DFT results

hcp La (P63/mmc), (0001) surface, 6.0 Å film; rev-vdW-DF2; work function φ: 3.41 eV; vs experiment: La (α, hexagonal, P63/mmc): work function 3.5 eV
TaMoS4 (P-6m2), neutral Mo-on-Ta antisite, 24-atom cell; PBE+D3(BJ); average outward relaxation of the first-neighbor shell around the defect: -0.029 Å; maximum host-atom displacement: 0.030 Å
HgZnSeSO8 (Pm), neutral H interstitial, 24-atom cell; DFT (PBEsol); maximum host-atom displacement: 0.583 Å
CaFe2PAs (I4mm), (100) surface, 3.9 Å film; DFT (PBEsol); work function φ: 4.01 eV
ReTaSi$_4$ (No. 12), (110) slab, 9.0 Å thick film; PET-OMAD-S (machine-learned potential); surface formation energy: 1.90 J/m2
ZnSiN2 (P3m1), (11-20) surface, 4.6 Å film; HSE06@PBE; computed minimum direct band gap: 2.491 eV
cubic perovskite RuCaO$_3$; PW91; cell volume per atom: 12.0 Å3/atom; vs experiment: RuCaO3 (Pnma): volume 11.29 Å³/atom (diffraction)
ordered Hf$_{0.5}$Zr$_{0.5}$Si (No. 26), (010) slab, 5.3 Å thick film; DFT (PBE); mean distance to the closest neighbouring atom: 2.568 Å; vertical distance between the film's topmost and bottommost nuclei: 4.220 Å; shortest nearest-neighbor distance: 2.427 Å
In5AlAs6 (P1), Pb substituting for In (site 2 of 5), 1 in 10; SevenNet-l3i5 (machine-learned potential); ΔE$_{sub}$: 0.78 eV
potarite (HgPd), (110) slab, 10.6 Å thick film; PET-OMAD-S (machine-learned potential); surface formation energy: 0.98 J/m2
NbSc (No. 187); MACE-MPA-0 (machine-learned potential); cell volume per atom: 20.4 Å3/atom
VTiO$_4$ (No. 65), neutral O monovacancy (next to 1 Ti and 2 V), relative to the pure elements, supercell of 24 atoms; DFT (PBE); energy of formation: 3.24 eV